Calculated properties

r2SCAN+rVV10 gives AcRhO$_3$ (Pnma) a density ρ of 9.66 g/cm³, a formation energy with respect to competing phases of -89 meV/atom and a crystal binding energy relative to isolated atoms of 6.04 eV atom⁻¹.

r2SCAN meta-GGA gives Pb$_2$Pa$_2$O$_7$ (Fd-3m) a volume of 17 Å³/atom.

a hydrogen-like model (on r2SCAN's band mass) gives the N vacancy (V$_{\mathrm{N}}$) in ordered LiMg$_{0.3}$Zn$_{0.7}$N (Pmn2$_1$) (remark: a hydrogen-like estimate) a depth of the defect donor level from the conduction band edge (HSE06 hybrid functional) of 0.02 eV.

r2SCAN meta-GGA gives the (10-13) surface plane of Al$_2$Cr$_3$N$_6$ (P6$_3$22) (remark: may be polar) a surface energy σ of 2.4 J m-2.

r2SCAN meta-GGA predicts that Cu3Hg2Al3Te8 (P-4) has a volume of 29 Å³/atom.

r2SCAN meta-GGA predicts that LiSc$_3$Zn$_4$ (Im-3m) has a net magnetization of 0.0 μ_B/atom.

r2SCAN meta-GGA gives RbAl$_6$Si$_2$F$_{27}$ (P6$_3$/mmc) a bulk modulus B of 32 GPa.

r2SCAN meta-GGA gives the (1 1 4) surface plane of Ti$_3$NbTc$_4$ (I4/mmm) an electron work function of 4.5 eV.

the study of doping limits (r2SCAN, against HSE06's band edges) predicts that AgCu$_2$AsS$_4$ (I-4) has an n-type doping limit below the conduction band minimum of 0.31 eV.

r2SCAN meta-GGA gives FeNi2 (Immm) a bulk modulus B of 203 GPa.

r2SCAN+rVV10 gives the (0001) surface plane of CaPbS$_2$ (R-3m) a surface energy σ of 0.5 J m-2.

PBEsol ΔSCF, scaled to measurement predicts that Li4Sr3Si2N6 (Cm) has an est. first 4f-to-5d transition energy of Ce(III) in absorption of 1.90 eV.

r2SCAN+rVV10 predicts that perovskite barium tin oxide has a density ρ of 7.23 g/cm³, a formation energy with respect to competing phases of -41 meV/atom and a crystal binding energy relative to isolated atoms of 5.41 eV atom⁻¹. When BaSnO3 (Pm-3m) is measured, the density is 7.232 g/cm³ (perovskite type, X-ray cell volume).

r2SCAN meta-GGA gives Sn$_5$As$_6$ (R-3m) (spin polarization neglected) a volume of 24 Å³/atom.

r2SCAN+rVV10 gives Ru$_3$Al$_2$Si$_3$ (P-4n2) a density ρ of 6.69 g/cm³, a formation energy with respect to competing phases of 65 meV/atom and a crystal binding energy relative to isolated atoms of 5.89 eV atom⁻¹.

r2SCAN meta-GGA predicts that Pa$_2$SnO$_6$ (P-1) has a theoretical smallest direct gap of 1.63 eV.

HSE06, as a correction to r2SCAN+rVV10 predicts that the (0 0 1) surface plane of LaPSe$_4$ (P2$_1$/m) has a HSE06 ionization potential of 6.16 eV and a HSE06 electron affinity of the most stable surface of 4.30 eV.

r2SCAN meta-GGA gives tetragonal BiOCl (P4/nmm) a density ρ of 7.53 g/cm³, a formation energy with respect to competing phases of -98 meV/atom and a crystal binding energy relative to isolated atoms of 3.56 eV atom⁻¹. In the lab, BiOCl (P4/nmm) shows a density of 7.72 g/cm³ (bismoclite).

r2SCAN meta-GGA predicts that NaZrSb (P4/nmm) has a volume of 28 Å³/atom.

G0W0@r2SCAN (with r2SCAN's spin-orbit coupling added) predicts that Cs2Cd3S4 (Ibam) has a theoretical spin-orbit-corrected G0W0 minimum direct gap of 3.52 eV and a theoretical difference between the direct and fundamental band gaps (G0W0+SOC) of 0.00 eV.

r2SCAN+rVV10 gives SnGaIn2HgP5 (No. 4) a density ρ of 5.32 g/cm³, a formation energy with respect to competing phases of 37 meV/atom and a crystal binding energy relative to isolated atoms of 3.25 eV atom⁻¹.

r2SCAN+rVV10 predicts that IrAsSe (Pca2$_1$) has an E$_f$ of -0.6 eV atom⁻¹.

the RPA on the spins' coupling (on r2SCAN+U's orbitals) predicts that CuMg$_4$O$_5$ (C2/m) has a RPA ferromagnetic stabilization energy of -55 meV per magnetic atom.

r2SCAN+U predicts that Mn$_2$TiO$_6$ (P4$_2$/mnm) has a largest atom-resolved magnetic moment of 2.53 μB, a saturation magnetic polarisation J$_s$ of 0.00 T and an energy advantage of parallel spin alignment over the best alternative arrangement of -14 meV per magnetic atom.

r2SCAN meta-GGA predicts that Tm$_2$Te$_2$Se (R-3m) has a modulus of elasticity in shear of 14 GPa and a Young's modulus E of 35 GPa.

r2SCAN+rVV10 predicts that Hf$_3$TiGe$_7$TcF$_{32}$ (Cm) (remark: the magnetic order is undecided) has a largest atom-resolved magnetic moment of 3.56 μB.

r2SCAN meta-GGA predicts that CaRuSi (P4/nmm) has a modulus of elasticity in shear of 48 GPa and a Young's modulus E of 118 GPa.

r2SCAN+rVV10 predicts that InAlSe3 (P61) has a volume of 27 Å³/atom.

PBEsol ΔSCF, scaled to measurement predicts that Ca$_2$Gd$_4$Al$_7$Si$_3$O$_{23}$N (C2) (site: Gd4) has a position of the lowest-energy 4f-5d absorption band of trivalent cerium of 2.60 eV and a 5d-to-4f radiative transition energy of trivalent cerium of 2.31 eV.

r2SCAN+rVV10 predicts that the (0001) surface plane of MnTa$_3$S$_6$ (P6$_3$22) has an electron work function of 3.9 eV.

r2SCAN+rVV10 gives Ra2PdO3 (Immm) an E$_f$ of -2.1 eV atom⁻¹.

r2SCAN+rVV10 gives Be$_3$WN$_4$ (Pmn2$_1$) an E$_f$ of -1.0 eV atom⁻¹.